Hf2Co2Zn (Immm) was studied in r²SCAN, where its formation energy equals -0.29 eV/atom. Within r²SCAN, Cu8C (Fm-3m) is found to have a formation energy of 0.27 eV/atom. Within RPBE, CaCu2Al (0001) (P63/mmc) is found to have an adsorption energy of Cl by RPBE of -2.792 eV. Within a calculation of effective masses (r2SCAN on HSE06's structure, without spin-orbit coupling), Ca3Al3N5 (P-1) is found to have a density-of-states mass of the electrons of 0.39 mₑ, a density-of-states mass of the holes of 4.18 mₑ, a mean hole mass of 2.53 mₑ, an electrons' least distance to the next band, among the states near their edge of 0.76 eV, an electron mass in the lightest direction of 0.35 mₑ and an electron mass in the heaviest direction of 0.49 mₑ. K2CuTaSe4 (Fddd) was studied in DD-r2SCANH with spin-orbit coupling, where its excess of the least direct gap over the band gap by DD-r2SCANH equals 0.07 eV. Within GGA-PBEsol, Cr3Si-type Nb3Pt (310) is found to have a surface energy of 2.76 J/m2. Y3ZrN4 (Cmmm) was studied in r²SCAN, where its volume equals 13.8 Å³/atom. The (111) surface of BaPdGe (P213) was studied in PET-MAD, on structures that it relaxed and DFT didn't (remark: on the first side of (111)), where its barrier to splitting gaseous H2 by a learned potential, which relaxed the structures equals 0.00 eV. K(i) in Ta2W2O11 (R-3m) was studied in a hydrogen-like model (on r2SCAN+rVV10's band mass) (remark: a hydrogen-like estimate), where its defect's donor level, below the conduction-band bottom equals 0.02 eV and its defect's deepest level, from the nearer band edge equals 0.02 eV. Within RPBE, the (0001) surface of Hf2InC MAX phase (P63/mmc) (remark: on the Hf side of (0001), nearest to Hf) is found to have a barrier to splitting gaseous N2 in RPBE of 0.06 eV. Bi2O2(SO4) (C2/c) was studied in r2SCAN+rVV10, where its formation energy equals -1.55 eV/atom. Within r2SCAN, against HSE06's band edges, O(i) in Zn2SiO4 (Pbca) is found to have a defect's donor level, below the conduction-band bottom of 3.44 eV, a defect's acceptor level, above the valence-band top of 2.91 eV and a defect's deepest level, from the nearer band edge of 1.74 eV. Within r²SCAN, LiZrPd6 (Fm-3m) is found to have a magnetic moment of 0.00 μB/atom. double perovskite La2ZnTiO6 was studied in HSEsol, where its volume equals 12.0 Å³/atom. In experiments on it, the volume is 12.33 Å³/atom (diffraction). La8TaV7O32 (P1) was studied in HSE, where its density equals 5.33 g/cm³ and its energy above competing phases equals 41 meV/atom. ordered Mg0.8Zn0.2Se (R3m) was studied in r2SCAN+rVV10, where its flatness of the equilibrium shape equals 1. Cs4Ca3H10 (I4/mmm) was studied in r²SCAN, where its volume equals 21.1 Å³/atom. NaCrF4 (P21/c) was studied in r2SCAN+U, where its volume equals 12.4 Å³/atom. In experiments on NaCrF4 (P21/c), the volume is 12.66 Å³/atom (diffraction). Within r²SCAN, CaSi7N10 (Pc) is found to have a formation energy of -1.28 eV/atom. Hf2Ni (I4/mcm) was studied in r²SCAN, where its magnetic moment equals 0.00 μB/atom. Within HSEsol, Cu2SiTe3 (Cc) is found to have a magnetic moment of 0.00 μB/atom. Within HSE, Pb7Ti9O32 (Fmm2) (no spin) is found to have a calculated band gap of 2.74 eV. Within r2SCAN+rVV10, the (21-30) surface of wurtzite AlAs (P63mc) is found to have a surface energy of 0.91 J/m2. Within r²SCAN, A-site-ordered perovskite TmCu3Mn4O12 is found to have a bulk modulus of 234 GPa.